According to DFT (PBEsol), D019 Fe3Ga (space group P63/mmc) has a V/N of 11.5 Å3/atom. Experimentally, Fe3Ga (Pm-3m) has a volume of 12.45 Å³/atom (diffraction). At the PET-OMat-S (machine-learned potential) level, SrCu2F6 (space group P-31m) shows a V/N of 14.5 Å3/atom. According to WC, Ba<sub>3</sub>LaO<sub>4</sub> (space group C2/m) has a V/N of 19.5 Å3/atom. At the MACE-MPA-0 (machine-learned potential) level, Ba<sub>2</sub>Pd (space group I4/mmm) shows a V/N of 41.5 Å3/atom. According to DFT (PBEsol), Rh<sub>2</sub>ZnAl (space group P4/mmm) has a V/N of 13.1 Å3/atom. At the PET-MAD-S 1.6+D3(BJ) (machine-learned potential) level, ScAl<sub>4</sub>N<sub>5</sub> (space group I-4m2) (-0.75% uniaxial strain along [100]) shows a V/N of 11.0 Å3/atom. At the DFT (PBEsol) level, Zr<sub>2</sub>Ag<sub>3</sub> (space group P4/nmm) shows a V/N of 18.7 Å3/atom. At the MACE-MPA-0 (machine-learned potential) level, K<sub>4</sub>AuICl<sub>2</sub> (space group P2/m) shows a V/N of 37.4 Å3/atom. According to SevenNet-0 (machine-learned potential), PbSnTe<sub>2</sub> (space group R3m) has a V/N of 34.7 Å3/atom. At the LC-ωPBE level, rock-salt BaO (space group Fm-3m) (at 2 GPa) shows a V/N of 20.5 Å3/atom. At the vdW-DF-cx level, CVMo (space group P2/m) shows a V/N of 11.6 Å3/atom. According to HISS, AlPd<sub>3</sub> (space group Pm-3m) has a V/N of 14.5 Å3/atom. At the DFT (PBEsol) level, L10 VPt (+4.5% biaxial strain in the (100) plane) shows a V/N of 14.8 Å3/atom. When unstrained VPt (P4/mmm) is measured, the volume is 14.08 Å³/atom (diffraction). According to PET-OMat-S (machine-learned potential), SrAg<sub>2</sub>PbCl<sub>6</sub> (space group R-3) (at 4.5 GPa) has a V/N of 25.6 Å3/atom. According to HISS, AgHfNbO<sub>5</sub> (space group C2/c) has a V/N of 15.7 Å3/atom. According to DFT (PBEsol), MgAuZn (space group Imma) has a V/N of 17.0 Å3/atom.